hexagonal MoAl5 [P-62m, hexagonal]
functional: LDA (VWN)
calculated band gap: 0.00 eV

isoferroplatinum (FePt3), under uniaxial strain of +3% in the [110] direction
functional: mBEEF
remark: not the ground state
calculated band gap: 0.00 eV

monoclinic Hf2ZrZn3Al6 [C2/m, monoclinic]
functional: DFT-PBEsol
calculated band gap: 0.00 eV

monoclinic Ga4TeSe3 [Pm, monoclinic]
functional: evGW0@r²SCAN
calculated band gap: 1.42 eV

tetragonal Pb2GaNbO6 [I4/m, tetragonal]
functional: DFT-HSE06
calculated band gap: 3.72 eV

WC-type MoN [P-6m2, hexagonal]
functional: DFT-HSE06
calculated band gap: 0.00 eV
expt.: MoN (hexagonal, ordered, P63mc): band gap = 0 eV (a metal, no gap)

ZnWO4 [P2/c]
functional: DFT-r2SCAN
calculated band gap: 3.29 eV

HT-LiCoO2
functional: r²SCAN+rVV10
calculated band gap: 1.91 eV

monoclinic In3GaSe3S [Cm, monoclinic]
functional: PBEsol+D3(BJ)
calculated band gap: 0.51 eV

trigonal EuMn2P2 [P-3m1, trigonal], constrained to the EuMn2As2 lattice
functional: r²SCAN+SOC
calculated band gap: 0.00 eV
expt.: unstrained EuMn2P2 (trigonal CaAl2Si2-type, P-3m1): band gap = 0.68 eV (single crystal, 300 K, FTIR transmission)

trigonal KRhS2 [P-3m1, trigonal]
functional: DFT-HSE06
calculated band gap: 2.29 eV

trigonal W2S3Te [P3m1, trigonal]
functional: r²SCAN+rVV10
calculated band gap: 0.49 eV